Calculated properties

## Ge<sub>2</sub>PBr, nanosheet, strained +2% along both in-plane axes
PBE results
electron effective mass: 0.18 m_e

## PF<sub>4</sub>I (space group P4/nmm)
PBE results
remark: doubtful
hole mass (harmonic mean over directions): 2.502 m_e

## Pd
PET-OMat-S (machine-learned potential) results
shear modulus (Hill average): 36.20 GPa
Young's modulus (Hill average): 101.0 GPa
elastic constant C11: 178.4 GPa
elastic constant C12: 149.6 GPa
elastic constant C44: 65.79 GPa
experiment: shear modulus 48.3 GPa, Young's modulus 124 GPa (298 K), C11 227.1 GPa (single crystal, 300 K), C12 173 GPa (fcc), C44 72 GPa (single crystal)

## TiO2 (space group Pnma)
HSE06 results
theoretical smallest direct gap: 4.964 eV
experiment: TiO2 (anatase, I41/amd): smallest direct gap 3.5 eV

## Bi (space group Fm-3m)
PBEsol+SOC results
volume: 31 Å³/atom
experiment: Bi (R-3m): volume 34.99 Å³/atom (4 K, diffraction)

## Ga<sub>2</sub>AlScO<sub>6</sub> (space group R3)
PBEsol results
theoretical band gap: 3.7 eV

## Co<sub>2</sub>PtMn (space group P4mm)
revPBE results
theoretical band gap: 0.0 eV

## Zn<sub>7</sub>Nb<sub>6</sub> (space group R-3m), (0001) in-plane biaxial strain of -1.5%
LDA results
lattice constant a: 4.897 Å
lattice constant c: 27.15 Å
density: 8.968 g/cm³
mean distance to the nearest neighbour: 2.549 Å
shortest distance from Zn to its first shell of neighbours: 2.414 Å
longest distance from Zn to its first shell of neighbours: 2.905 Å

## AgRbCl<sub>2</sub> (space group P-3m1)
HSE06@PBE results
theoretical smallest direct gap: 4.143 eV

## MoWO<sub>6</sub> (space group P4mm)
PBE results
volume: 14 Å³/atom

## Al<sub>4</sub>Zn<sub>3</sub>Mg<sub>3</sub>N<sub>8</sub> (space group C2), under uniaxial strain of +1.5% in the [010] direction
PBEsol results
electron effective mass: 0.22 m_e

## Zn3SeTe2 (space group I-4m2), +2.4% uniaxial strain along [001], other dimensions held
mBJ results
electron effective mass: 0.18 m_e